Calculated properties

- rock-salt YSe (Fm-3m): DFT-PBEsol volume 23.0 Å³ per atom [experimental value: volume 23.19 Å³/atom (diffraction)]
- In4AsN3 (P-43m): r²SCAN+rVV10 volume 18.2 Å³ per atom
- spinel CuTi2S4 (Fd-3m): DFT-PBEsol volume 17.2 Å³ per atom [experimental value: volume 17.89 Å³/atom (293 K, diffraction)]
- monoclinic Cr5Te8 (C2/m): DFT-PBEsol volume 23.8 Å³ per atom
- NiCu5 (P4/mmm): DFT-PBEsol volume 11.1 Å³ per atom
- Mn2ZrSnO6 (R3): DFT-PBEsol (remark: not the ground state) volume 12.0 Å³ per atom
- Bi2Te3 (R-3m): PET-MAD-S 1.6+D3(BJ) (machine-learned potential) volume 35.0 Å³ per atom [experimental value: volume 33.95 Å³/atom (diffraction)]
- TiSi (Cmmm): SevenNet-l3i5 (machine-learned potential) volume 14.7 Å³ per atom
- δ′-NbN: DFT-PBE volume 10.7 Å³ per atom [experimental value: volume 10.55 Å³/atom (diffraction)]
- Ba2TiSnO6 (Fm-3m): MACE-MPA-0+D3(BJ) (machine-learned potential) volume 13.5 Å³ per atom
- ordered HfSn0.5Si0.25Ge0.25O4 (P-4m2): DFT-r2SCAN volume 12.0 Å³ per atom
- PtCu4 (R-3m): DFT-PBEsol volume 12.3 Å³ per atom
- CdZnSe2 (P3m1): PET-OMAD-S (machine-learned potential) volume 25.2 Å³ per atom
- TaNb2Ge6 (C222): DFT-PBEsol volume 15.8 Å³ per atom
- YSb (Immm): DFT-PBEsol volume 28.6 Å³ per atom [experimental value: YSb (Fm-3m): volume 29.28 Å³/atom (diffraction)]
- gray tin (Sn): DFT (LDA) volume 34.3 Å³ per atom [experimental value: volume 34.19 Å³/atom (diffraction)]